Computed values

Sr4CuFe3O12 (space group P4/mmm); r2SCAN+U; K0: 149 GPa
inverse spinel Mg2TiO4 (space group Imma); r²SCAN; ε∞ (r2SCAN): 3.87
La3AlC3 (space group Pmma); r2SCAN+D4; D_calc: 5.23 g/cm^3; formation energy ΔEcp relative to the most competing phases: -12 meV/atom; total DOS at the Fermi energy: 0.48 per eV per atom
LaGaSe2 (space group Pm); HSE06; calculated energy band gap: 0.9 eV
Sc2NiP (space group Amm2); r²SCAN; volume: 17 A^3/atom
SnGeO4 (space group Cmmm), (010) surface; r²SCAN; valence band maximum below the vacuum level: 7.6 eV
Zn2Sn2Sb3P (space group C2), compare: elements; RPBE; volume calculated with the RPBE functional: 31.09 A^3/atom; E_form (GGA-RPBE): -0.099 eV atom⁻¹
HfRuGe (space group P-62m); r²SCAN; D_calc: 12.06 g/cm^3; formation energy ΔEcp relative to the most competing phases: 21 meV/atom; E_coh per atom: 6.34 eV atom⁻¹; total DOS at the Fermi energy: 0.36 per eV per atom
spinel Dy2MgSe4; HSE06 (remark: 4f levels left out); calculated energy band gap: 2.1 eV
ZrOsAs (space group Pnma), (101) surface plane; the study of adsorption in HSE06+D4 (starting from r2SCAN's structures); adsorption energy ΔE_H calculated with HSE06+D4: -1.197 eV
GdNiC2 (space group Amm2), (111) surface; r²SCAN (remark: on the GdNi side of (111), next to Gd); ΔE‡_diss(H2*, r²SCAN): 0.08 eV; ETS for H2 dissociation in r2SCAN: -0.10 eV
Zn2ScSbO6 (space group R3); a hybrid's calculation of manganese's light (HSE06 ΔSCF on r2SCAN+U's structure, scaled to measurement); luminescence energy of divalent manganese: 1.783 eV
La3CuGeSe7 (space group P63), (10-10) surface plane, another cut; r2SCAN+rVV10; surface formation energy: 0.8 J/m²
SrRu2O6 (space group P-31m); r²SCAN; net magnetic moment μ: 0.0 μB/atom
Nb4Sn3 (space group I4/mmm); r²SCAN; D_calc: 8.80 g/cm^3; formation energy ΔEcp relative to the most competing phases: 42 meV/atom; E_coh per atom: 5.22 eV atom⁻¹; total DOS at the Fermi energy: 0.67 per eV per atom
Sr8Bi11AsO38 (space group P2); r2SCANh; volume: 15 A^3/atom